| Crystal | Symmetry | Case | Theory | Result | expt. |
|---|---|---|---|---|---|
| Ga3AlN2As2 | Cmm2 | - | DFT (PBEsol) | longest distance from Ga to its first shell of neighbours 2.069 Å | - |
| WMoS2Se2 | P-6m2 | -1.2% (0001) biaxial strain | GW (G0W0 from PBE) | calculated smallest direct gap 1.652 eV | WMoS2Se2 (alloy, P63/mmc): optical gap 1.74 eV (nanostructure, UV-Vis absorbance) |